## spinel Ga<sub>2</sub>CdO<sub>4</sub> [Fd-3m, cubic]
HSE06@PBE results
calculated band-gap energy: 3.05 eV
experimental value: band gap 3.5 eV (powder, diffuse reflectance)

## CuAu-ordered GaAlAs2 [P-4m2], neutral As-on-Ga antisite, 64-atom cell, from the pure elements
DFT-LDA results
ΔE<sub>f</sub>: 2.03 eV

## Pt<sub>2</sub>YSi<sub>2</sub> [P4/nmm, tetragonal], neutral Pt monovacancy (5-fold site), periodic cell with 30 atoms
GGA-PBEsol results
DOS within ~0.4 eV of E<sub>F</sub>: 0.471 states/eV per atom

## lautite (CuAsS) [Pnma, orthorhombic], (1 0 0) surface, 22.5-Å-thick slab
PET-OMAD-S (machine-learned potential) results
surface energy per unit area: 0.43 J m-2